Simulation summary

When FeB (Pnma) is measured, the saturation moment per atom is 0.56 μB (FeB type, bulk magnetic measurements).
Task: estimate the BLYP result for beta-FeB.
Answer: net magnetic moment 0.60 μB/atom

Task: estimate the DFT (PBEsol) result for RbTi2(PO4)3 (space group R-3c).
Answer: elastic constant C33 225 GPa, elastic constant C44 81.1 GPa and elastic constant C66 49.7 GPa

In the lab, HfN (Fm-3m) shows a C44 of 150 GPa (rock salt).
Q: What does rev-vdW-DF2 give for rock-salt HfN (space group Fm-3m)?
A: The elastic constant C33 is 622 GPa, the elastic constant C44 is 115 GPa and the elastic constant C66 is 115 GPa.

Q: What does vdW-DF2 give for Na2Ti6O13 (space group No. 12)?
A: The lattice constant a is 15.419 Å, the lattice constant b is 3.776 Å, the lattice constant c is 9.436 Å and the cell angle β is 98.83 degrees.

Q: What does HSE06+D3 give for Zr2Ga (space group I4/mcm)?
A: The net magnetic moment is 0.00 μB/atom.

Task: estimate the r²SCAN+D4 result for Zn3P2S8 (space group P-4n2).
Answer: formation energy -0.59 eV/atom

Experimentally, Mg3Sb2 (P-3m1) has a band gap of 0.82 eV (0 K).
Q: What does r²SCAN0 give for anti-La2O3-type Mg3Sb2 (geometry from r2SCAN plus rVV10 nonlocal correlation)?
A: The calculated band gap is 1.48 eV.

In experiments on HfMn2 (P63/mmc), the formation enthalpy is -60.9 kJ/mol (powder, high-temperature direct synthesis calorimetry).
Task: estimate the AM05 result for C14 HfMn2.
Answer: formation energy -0.30 eV/atom

Q: What does rev-vdW-DF2 give for RhSn2 (space group No. 140)?
A: The formation energy is -0.40 eV/atom.

Q: What does DFT (PBEsol) give for Rb4Ge(P2S6)2 (space group No. 15)?
A: The formation energy is -0.69 eV/atom.

Task: estimate the PBE+D3 result for BaNd2Ti3O10 (space group No. 11) (remark: of the electrons alone, at long wavelengths).
Answer: refractive index 2.32 and birefringence 0.116

Experiment gives RuP4 (P-1) a band gap of 0.64 eV (h, triclinic, powder, 400 to 550 K, thermal gap, twice the resistivity activation energy, resistivity vs temperature).
Q: What does G0W0@HSE06 give for triclinic RuP4 (single point on the r2SCAN geometry)?
A: The calculated band gap is 1.85 eV.

As measured, ReB2 (P63/mmc) has a = 2.9, c = 7.476 Å (powder X-ray diffraction).
Q: What does RPBE give for hexagonal ReB2?
A: The lattice constant a is 2.924 Å and the lattice constant c is 7.520 Å.

Measurements on Mg2Ge (Fm-3m) find a C44 of 47 GPa (single crystal, 298 K, adiabatic).
Q: What does HSE06+D3 give for cubic Mg2Ge?
A: The elastic constant C33 is 132 GPa, the elastic constant C44 is 53.9 GPa and the elastic constant C66 is 53.9 GPa.

Q: What does DFT (r2SCAN) give for wulfenite (PbMoO4) (space group No. 88)?
A: The cohesive energy is 5.26 eV per atom.

Experiment gives AuIn2 (Fm-3m) a = 6.502 Å (fluorite).
Task: estimate the DFT (PBEsol) result for AuIn2 (space group Fm-3m).
Answer: lattice constant a 6.539 Å

As measured, Be2B (Fm-3m) has a volume of 8.49 Å³/atom (diffraction).
Q: What does DFT (r2SCAN) give for antifluorite Be2B (space group No. 225)?
A: The volume is 8.0 Å³/atom.

Task: estimate the HLE17 result for kesterite-type Cu2ZnSnS4 (single point on the r2SCAN geometry).
Answer: calculated band gap 0.65 eV

In the lab, Tl4PbTe3 (I4/mcm) shows a = 8.841, c = 13.056 Å (tetragonal, X-ray diffraction).
Q: What does DFT (r2SCAN) give for Tl4PbTe3 (space group No. 140)?
A: The lattice constant c is 13.319 Å.

Experimentally, Cs2AgBiCl6 (Fm-3m) has a C44 of 8.6 GPa (give or take 1, at 293 K, by Brillouin light scattering, on a single crystal).
Task: estimate the AM05 result for Cs2AgBiCl6 double perovskite (space group No. 225).
Answer: elastic constant C33 36.4 GPa, elastic constant C44 8.0 GPa and elastic constant C66 8.0 GPa

Experimentally, Li2GeO3 (Cmc21) has a = 9.634, b = 5.481, c = 4.843 Å (diffraction, on the paper's own axes).
Q: What does r²SCAN+D4 give for Li2GeO3 (space group No. 36)?
A: The lattice constant a is 9.551 Å, the lattice constant b is 5.427 Å and the lattice constant c is 4.836 Å.

Experimentally, CuMnO2 (C2/m) has an ordered moment of 3.03 μB (for Mn, 4 K, neutron powder diffraction).
Task: estimate the DFT (PBE) result for crednerite CuMnO2.
Answer: spin moment of Mn 3.11 μB

Q: What does r²SCANh give for InAlP2 (space group No. 122)?
A: The volume is 22.8 Å³/atom.

Q: What does MS2 give for Cs2Ba3(P2O7)2 (space group No. 19)?
A: The formation energy is -2.71 eV/atom.

Task: estimate the HSE06+D3 result for rhombohedral CsGeCl3.
Answer: calculated least direct gap 2.47 eV

In experiments on ZnFe2O4 (Fd-3m), the volume is 10.74 Å³/atom (diffraction).
Task: estimate the vdW-DF2 result for spinel ZnFe2O4.
Answer: volume 11.5 Å³/atom

Experimentally, LiI (Fm-3m) has a shear modulus of 10.89 GPa (NaCl structure, polycrystal, 298 K, Voigt-Reuss-Hill average of single-crystal constants, from single-crystal elastic constants), a Young's modulus of 27.45 GPa (NaCl structure, polycrystal, 298 K, Voigt-Reuss-Hill average of single-crystal constants, from single-crystal elastic constants), a Poisson's ratio of 0.262 (NaCl structure, polycrystal, 298 K, Voigt-Reuss-Hill average of single-crystal constants, from single-crystal elastic constants), a C11 of 28.5 GPa (rock salt, single crystal) and a C12 of 14 GPa (rock salt, single crystal).
Task: estimate the BEEF-vdW result for NaCl-type LiI.
Answer: isotropic shear modulus 12.6 GPa, isotropic Young's modulus 31.4 GPa, isotropic Poisson's ratio 0.242, elastic constant C11 32.9 GPa, elastic constant C12 14.0 GPa and elastic constant C13 14.0 GPa

Experimentally, Zr5Pb3 (P63/mcm) has a = 8.53 Å (Mn5Si3 type).
Task: estimate the DFT (r2SCAN) result for Zr5Pb3 (space group No. 193).
Answer: lattice constant a 8.626 Å and lattice constant c 5.863 Å

Task: estimate the r²SCAN+D4 result for Ag7PbP3S12 (space group No. 14).
Answer: lattice constant a 10.783 Å, lattice constant b 9.854 Å, lattice constant c 21.184 Å and cell angle β 118.73 degrees

In experiments on K2Si2O5 (Cc), the formation enthalpy is -2508.7 kJ/mol (monoclinic, 298 K).
Q: What does HSE06+D3 give for K2Si2O5 (space group No. 9)?
A: The formation energy is -2.69 eV/atom.

Task: estimate the DFT (LDA) result for BaB6 (space group No. 221).
Answer: bulk modulus 159 GPa

When ZnS (F-43m) is measured, the zone-centre TO phonon is 274 cm⁻¹ (cubic, 300 K).
Task: estimate the PET-OMAD, harmonic, on a structure that the potential relaxed and DFT didn't result for zinc-blende ZnS (space group F-43m).
Answer: TO phonon at Γ 278 cm⁻¹